DFT results

| Crystal | Symmetry | Case | Functional | Remark | Volume [Å³ per atom] | lab value |
|---|---|---|---|---|---|---|
| PdF2-type nickel fluoride | Pa-3, #205 | - | PBEsol | - | 9.9 | NiF2 (P42/mnm): volume = 11.11 Å³/atom (diffraction) |
| SrGe3Te4 | Pm, #6 | - | r2SCAN-L | - | 30.8 | - |
| In3GaNAs3 | R3m | - | PET-MAD-S 1.6 (machine-learned potential) | - | 24.0 | - |
| MgAuSb | F-43m | +1% biaxial strain in the (001) plane | PBEsol | - | 22.5 | - |
| Pt4Cd3Al | I4/mmm, #139 | - | SevenNet-0 (machine-learned potential) | - | 16.9 | - |
| InGa3N2As2 | R3m | at 8 GPa | HSE06 | - | 16.5 | - |
| Ag2CdGeSeTe3 | Ama2, #40 | - | r2SCAN | - | 30.8 | - |
| AgAuGa2Se4 | C2 | - | PBEsol | - | 24.4 | - |
| AlHf2NbO8 | I-4m2 | -0.8% biaxial strain in the (001) plane | r2SCAN | - | 11.9 | - |
| Hf3Pd2In3 | P-62m, #189 | - | r2SCAN | - | 20.0 | - |
| strontium aluminum niobate | P4/mmm, #123 | -1% uniaxial strain along [001] | SevenNet-l3i5+D3(BJ) (machine-learned potential) | - | 12.2 | - |
| Zr3S3Se2Te | P3m1, #156 | - | r2SCAN+D3(BJ) | - | 24.9 | - |
| VMo8 | I4/mmm, #139 | +2.4% biaxial strain in the (001) plane | r2SCAN | - | 15.9 | - |
| Mn3As | P6322, #182 | - | r2SCAN | not the ground state; doubtful | 18.9 | - |
| Rb2ReF6 | P-3m1, #164 | - | PBEsol | - | 16.5 | - |
| C14H14N4O6 | P-1, #2 | at 1 GPa | HSE06+D3 | - | 8.5 | C14H14N4O6 (P-1) at ambient pressure: volume = 9.08 Å³/atom (100 K, diffraction) |
| Cr2Al | P-3m1, #164 | spins up-up-down | LDA | - | 11.7 | - |
| ordered TiS0.5Se1.5 | Pmm2, #25 | - | rVV10 | - | 22.1 | - |
| C6H6N4O2 | P-1, #2 | +2% biaxial strain in the (100) plane | rVV10 | - | 9.3 | unstrained C6H6N4O2 (P-1): volume = 9.31 Å³/atom (153 K, diffraction) |
| SnGeO3 | R-3, #148 | - | r2SCAN+rVV10 | - | 14.6 | - |
| SnPdTe3Se | P3m1 | - | r2SCAN | - | 27.0 | - |
| Ge7C3 | Cm | - | PBEsol | - | 15.8 | - |
| HfTi2PdNi3P4 | Pm, #6 | at 4 GPa | PET-MAD-S 1.6 (machine-learned potential) | - | 13.8 | - |
| RbNa2Li3P2 | R-3m, #166 | - | PBEsol | - | 22.9 | - |